How well do first-principles methods describe infinite-layer CaFeO2 (P4/mmm)?

### Volume
| source | value | notes |
|---|---|---|
| MACE-MPA-0 (machine-learned potential) | 13.02 Å³/atom | calculated |
| optB88-vdW+U | 12.54 Å³/atom | calculated |
| r2SCAN+rVV10 | 11.69 Å³/atom | calculated |
| RPBE | 12.43 Å³/atom | calculated |
| r2SCAN | 11.92 Å³/atom | calculated |
| PBE | 11.91 Å³/atom | calculated |
| PET-OMat-S (machine-learned potential) | 12.8 Å³/atom | calculated |
| WC | 11.46 Å³/atom | calculated |
| PBEsol | 11.32 Å³/atom | calculated |
| HSE06 | 12.51 Å³/atom | calculated |
| SevenNet-l3i5 (machine-learned potential) | 12.9 Å³/atom | calculated |
| r2SCAN+U | 12.4 Å³/atom | calculated |
| OFR2 | 11.44 Å³/atom | calculated |
| LDA | 10.84 Å³/atom | calculated |
| measured | 12.69 Å³/atom | diffraction |

### Lattice constant c
| source | value | notes |
|---|---|---|
| r2SCAN | 3.164 Å | calculated |
| PBEsol | 3.164 Å | calculated |
| PBE | 3.216 Å | calculated |
| measured | 3.354 Å | diffraction |

### Lattice constant a
| source | value | notes |
|---|---|---|
| r2SCAN | 3.869 Å | calculated |
| PBEsol | 3.782 Å | calculated |
| PBE | 3.855 Å | calculated |
| measured | 3.891 Å | diffraction |